Simulation summary

crystal; symmetry; case; functional; remark; result; observed
helvine (Be3Mn4Si3O12S); -; -; vdW-DF3-opt2; -; spin moment of Mn 3.90 μB; -
GaNb4S8; F-43m; -; r2SCAN0; -; computed least direct gap 2.17 eV; -
A15 V3Ir; Pm-3n; -; rev-vdW-DF2; -; lattice constant a 4.756 Å; a = 4.788 Å (A15)
B1 ytterbium(II) telluride; -; -; RPBE; -; lattice constant a 6.414 Å; a = 6.353 Å (NaCl type)
ferroelectric sodium nitrite; -; -; rVV10; -; "elastic constant C33 73.8 GPa; elastic constant C44 13.5 GPa; elastic constant C66 9.1 GPa"; -
rhombohedral sodium lutetium sulfide; R-3m; -; rVV10; -; energy of formation -1.91 eV per atom; -
orthorhombic zinc monoantimonide; -; at the r²SCAN equilibrium geometry; CAM-B3LYP; -; computed band gap 2.76 eV; band gap 0.56 eV (298 K, from conductivity slope or optical absorption edge, not stated which)
HfB2O5; P21/c; -; PBE+D3; -; volume 8.6 Å³ per atom; -
spinel cobalt(II) chromite; Fd-3m; -; RPBE; -; static permittivity 17.6; -
α-elemental chromium; -; -; PBE0; -; computed least direct gap 0.43 eV; -
chalcopyrite zinc tin diphosphide; I-42d; -; PBE+D3; -; bulk modulus 72 GPa; bulk modulus 69.4 GPa (chalcopyrite, 298 K)
rutile-type magnesium dihydride; -; -; HSEsol; -; energy of formation -0.25 eV per atom; formation enthalpy -75.3 kJ/mol (rutile)
tetragonal NaInTe2; I4/mcm; -; HSE06+D3; -; energy of formation -0.71 eV per atom; -
monoclinic calcium titanosilicate; C2/c; -; optB86b-vdW; -; volume 11.5 Å³ per atom; volume 12.44 Å³/atom (diffraction)
EuCdGeSe4; Ama2; -; rVV10; -; volume 27.9 Å³ per atom; -
alpha-samarium metal; -; -; vdW-DF-cx; 4f moments left out; net moment 0.00 μB per atom; -
chalcopyrite zinc tin antimonide; -; -; HSE06, corrected for spin-orbit coupling; -; computed band gap 0.24 eV; band gap 0.4 eV (chalcopyrite)
LiCuVO4; Imma; -; PBE+U; in its own antiferromagnetic order; net moment 0.00 μB per atom; saturation moment per atom 0.1643 μB (single crystal, in a saturating field, along c, 1.3 K, pulsed-field magnetisation)
BaTe4O9; C2/c; -; r2SCAN+D3; -; electronic permittivity 4.17; -
Ba5Ta4O15; P-3m1; -; LDA; -; volume 13.7 Å³ per atom; volume 14.29 Å³/atom (298 K, diffraction)
monoclinic lanthanum(III) phosphate; P21/c; -; vdW-DF3-opt2; -; "isotropic shear modulus 53.3 GPa; isotropic Young's modulus 139 GPa; isotropic Poisson's ratio 0.299; elastic constant C11 249 GPa; elastic constant C12 71.0 GPa; elastic constant C13 67.8 GPa"; shear modulus 52 GPa (monazite), Young's modulus 133 GPa (polycrystal), Poisson's ratio 0.28 (monazite)
green phase BaHo2CuO5; -; -; HSEsol; 4f levels left out; computed band gap 3.69 eV; -
rhombohedral trithorium tetranitride; R-3m; -; rVV10; -; "lattice constant a 3.908 Å; lattice constant c 27.833 Å"; a = 3.875, c = 27.39 Å
Ag2MoI4O14; C2/c; -; MS2; -; energy of formation -0.61 eV per atom; -
hexagonal caesium manganese bromide; P63/mmc; -; revTPSS; -; volume 33.5 Å³ per atom; volume 32.76 Å³/atom (diffraction)
B1 sodium bromide; -; -; revPBE+D3; -; lattice constant a 5.893 Å; a = 5.973 Å (rock salt)
orthorhombic perovskite barium zirconium trisulfide; -; -; LDA; -; volume 23.7 Å³ per atom; -
B2 HoRh; -; -; HSE06; 4f moments left out; net moment 0.00 μB per atom; -
pyrite-type platinum diarsenide; -; -; r2SCAN, Reuss's bound at 300 K; -; bulk modulus 148 GPa; bulk modulus 224 GPa (cubic pyrite, powder, synchrotron X-ray diffraction in diamond anvil cell)
KB6; Pm-3m; -; r2SCAN+D4; -; volume 10.6 Å³ per atom; -
thiospinel iron thiochromite; -; -; HSE06+D3; D3 may have made this false; energy of formation -1.17 eV per atom; formation enthalpy -0.723 eV per atom (at 298 K, by galvanic cell measurements)
UO; Fm-3m; -; PBE+D3; -; energy of formation -2.22 eV per atom; -